Computed values

ZnHgCdSe3 (space group Cm) / Stillinger-Weber (force field) / cell volume per atom 26 Å³ per atom
PdTeSe (space group P3m1) / PBE+D3(BJ) / a-axis length 3.905 Å / c lattice constant 4.872 Å / calculated density 8.077 g cm⁻³ / ⟨dNN⟩ 2.612 Å / min. Pd–1NN distance 2.586 Å / maximum distance from Pd to its first-shell neighbors 2.663 Å
1T-platinum diselenide (space group P-3m1), -2.25% biaxial strain in the (0001) plane, other dimensions held / PBE+D3(BJ) / lowest Γ-point phonon frequency excluding acoustic modes (imaginary reported as negative) 166.3 cm-1
Zn2HgCdS4 (space group Cm), at 3 GPa / MACE-MPA-0 (machine-learned potential) / cell volume per atom 22 Å³ per atom
wurtzite gallium arsenide, -2.25% uniaxial strain along [11-20] / LDA / a-axis length 3.968 Å / c lattice constant 6.564 Å / calculated density 5.449 g cm⁻³ / ⟨dNN⟩ 2.419 Å / min. As–1NN distance 2.419 Å / maximum distance from As to its first-shell neighbors 2.444 Å; vs observed: unstrained GaAs (P63mc): a = 3.989, c = 6.564 Å (powder); unstrained GaAs (zincblende, F-43m): density 5.32 g/cm³ (300 K)
Bi2InScO6 (space group R3) / SevenNet-l3i5 (machine-learned potential) / cell volume per atom 14 Å³ per atom
ZrHf3O8 (space group P1), -0.75% biaxial strain in the (001) plane / PBE / me* 1.79 m_0
Sn4HgS5 (space group I4/mmm) / PBEsol / cell volume per atom 23 Å³ per atom
manganese disulfide (space group Pnnm), +4.5% biaxial strain in the (001) plane / SevenNet-l3i5 (machine-learned potential) / cell volume per atom 15 Å³ per atom; vs observed: unstrained MnS2 (Pa-3): volume 18.76 Å³/atom (diffraction)
molybdenum dibromide dioxide, free-standing 2D crystal, +0.5% biaxial strain in its plane / PBE (remark: doubtful) / maximum distance from Mo to its first-shell neighbors 1.752 Å
Sc4N3F3 (space group C2), +1% uniaxial strain along [100] / PBE / mh* (harmonic average over directions) 2.286 m_0
MoWS2Te2, free-standing 2D crystal / PBEsol / mh* (harmonic average over directions) 0.566 m_0